DFT results

Calculations on Ta2Si5C7 [R3m] with r2SCAN yield a volume of 11 A^3/atom.

Calculations on Rb3K2LiBi2 [R-3m] with PBEsol yield a volume of 41 A^3/atom.

Calculations on Sr3NbN3 [Cmcm] with r2SCAN yield a volume of 20 A^3/atom.

With SCAN, we obtain for WAs2 [C2/m] (+2.4% biaxial strain in the (100) plane) a volume of 17 A^3/atom.

Calculations on InAu2Sb [P4/mmm] with PET-MAD-S 1.6 (machine-learned potential) yield a volume of 23 A^3/atom.

With SevenNet-0 (machine-learned potential), we obtain for Sc2CoAgAl4 [Amm2] a volume of 17 A^3/atom.

With EAM (force field), we obtain for WCu3 [Fm-3m] (-3.6% biaxial strain in the (001) plane) a volume of 13 A^3/atom.

Calculations on Cu2ZnGeS4 [Ama2] (-1% biaxial strain in the (001) plane) with PET-MAD-S 1.6 (machine-learned potential) yield a volume of 18 A^3/atom.

Calculations on ordered LaAs0.8Sb0.2 [I4/mmm] (-0.75% biaxial strain in the (001) plane) with SG4 yield a volume of 29 A^3/atom.

With PET-MAD-S 1.6 (machine-learned potential), we obtain for ZrPdSi [Pnma] (+4.5% biaxial strain in the (001) plane) a volume of 17 A^3/atom.

Calculations on Rb2Si3Te5 [C2/m] with r2SCAN yield a volume of 35 A^3/atom.

Calculations on UCoP2 [P4/nmm] (+2% uniaxial strain along [001]) with r2SCAN (remark: doubtful) yield a volume of 16 A^3/atom.

Calculations on Ga3AsTe3 [R3m] (at 6 GPa) with PBEsol yield a volume of 22 A^3/atom.

With PBEsol, we obtain for CaC2 [I4/mmm] (-3.6% biaxial strain in the (110) plane) a volume of 15 A^3/atom. Experiment gives unstrained CaC2 (P-1) a volume of 16.32 Å³/atom (diffraction).

With r2SCAN+D3(BJ), we obtain for NbSeSH [R3m] a volume of 16 A^3/atom.

Calculations on Ba2CuSi2O7 [P-421m] (at 2 GPa) with PBEsol yield a volume of 15 A^3/atom. Measurements on Ba2CuSi2O7 (P-421m) at ambient pressure find a volume of 15.19 Å³/atom (diffraction).

With PET-OMAD-S+D3(BJ) (machine-learned potential), we obtain for AgSbS16F6 [C2/c] (at 0.5 GPa) a volume of 19 A^3/atom. As measured, AgSbS16F6 (C2/c) at ambient pressure has a volume of 21.92 Å³/atom (diffraction).

Calculations on Pb3HgTe4 [P4/mmm] (at 2 GPa) with PBEsol yield a volume of 31 A^3/atom.

Calculations on Al4SnSiS2 [I-4] with PET-OMat-S (machine-learned potential) yield a volume of 24 A^3/atom.

With PBEsol, we obtain for Rb2K2Ag2AsP [P1] (P1 order with 67% unlike pairs) a volume of 30 A^3/atom.

With r2SCAN-L, we obtain for CdMg4S2Se3 [I-4m2] a volume of 25 A^3/atom.

With SevenNet-0 (machine-learned potential), we obtain for Pb2KCuS2F2 [P-4m2] a volume of 21 A^3/atom.

Calculations on LuWF6 [Fm-3m] with mBEEF yield a volume of 18 A^3/atom.

With r2SCAN+D3(BJ)-ATM, we obtain for C3H12AlN [R3m] (at 2 GPa) a volume of 8 A^3/atom.

With r2SCAN+D3(BJ), we obtain for SeO2 [C2/c] a volume of 15 A^3/atom. As measured, SeO2 (P42/mbc) has a volume of 14.58 Å³/atom (139 K, diffraction).

With PET-OMAD-S (machine-learned potential), we obtain for TaMoPt8 [Cmmm] a volume of 15 A^3/atom.

With r2SCAN+rVV10, we obtain for FeCo3Ge [Cmcm] (at 4 GPa) a volume of 11 A^3/atom.

Calculations on C3H3BrN2O3 [P21/m] with rVV10 yield a volume of 12 A^3/atom.

Calculations on NaCl-type CuO with LDA+U yield a volume of 9 A^3/atom. As measured, CuO (C2/c) has a volume of 10.13 Å³/atom (diffraction).

Calculations on Ga2Al2PAs3 [P3m1] with GFN1-xTB (tight binding) yield a volume of 23 A^3/atom.

Calculations on Ga2Al2AsSb3 [Fmm2] (Amm2 order) with PBEsol yield a volume of 27 A^3/atom.

With HSE06, we obtain for SrCaAg2O4 [C2/m] a volume of 15 A^3/atom.